Compound; Symmetry; System; Theory; Result; experimental value
Cl₆IrK₂Na; No. 87; S at the Cl position (2-fold site), 1 in 18; r2SCAN; "unit-cell parameter a 6.974 Å; cell length c 10.32 Å; ⟨dNN⟩ at the dopant site 2.240 Å; change in average atomic volume 0.174 %"; -
Ni₄Si; No. 87; -; r2SCAN; "unit-cell parameter a 5.424 Å; cell length c 3.543 Å"; -
Si₂Y; No. 191; Ru at the Si position, 1 in 16; r2SCAN; "unit-cell parameter a 4.061 Å; cell length c 4.007 Å; average bond length at the dopant site (3 nearest neighbors) 2.276 Å; change in average atomic volume -0.261 %"; -
C14 Co₂Nb; -; Ir at the Co position (site 1 of 2), 1 in 24; r2SCAN; "unit-cell parameter a 4.794 Å; cell length c 7.958 Å; average bond length at the dopant site (6 nearest neighbors) 2.504 Å; change in average atomic volume 0.790 %"; -
GeTa₂; No. 140; Sn at the Ge position, 25% Sn; r2SCAN; "unit-cell parameter a 6.255 Å; cell length c 5.341 Å; average bond length at the dopant site (10 nearest neighbors) 2.766 Å; change in average atomic volume 4.072 %"; -
Hg₃MgTe₄; No. 121; -; r2SCAN; "unit-cell parameter a 6.549 Å; cell length c 13.07 Å"; -
Ga₂InLaPt; No. 129; -; r2SCAN; "unit-cell parameter a 4.438 Å; cell length c 10.94 Å"; -
AlGa₂In₂Sb₅; No. 119; Zn at the Ga position, 1 in 6; r2SCAN; "unit-cell parameter a 4.452 Å; cell length c 31.58 Å; average bond length at the dopant site (4 nearest neighbors) 2.646 Å; change in average atomic volume -0.345 %"; -
AsBiLi₂Mg₂; No. 115; Cu at the Mg position, 1 in 8; r2SCAN; "unit-cell parameter a 4.466 Å; cell length c 6.591 Å; average bond length at the dopant site (10 nearest neighbors) 2.973 Å; change in average atomic volume -2.493 %"; -
Al₂CuPt₂Ru; No. 115; -; r2SCAN; "unit-cell parameter a 4.070 Å; cell length c 6.013 Å"; -
C₂SSc₄Se; No. 187; -; r2SCAN; "unit-cell parameter a 3.477 Å; cell length c 12.11 Å; crystallographic density Dx 4.123 g/cm3; average nearest-neighbour interatomic distance 2.436 Å; shortest interatomic distance d_min 2.344 Å"; -
Ag₄O₄STe; No. 198; -; r2SCAN; unit-cell parameter a 8.741 Å; a = 8.626 Å (powder X-ray diffraction)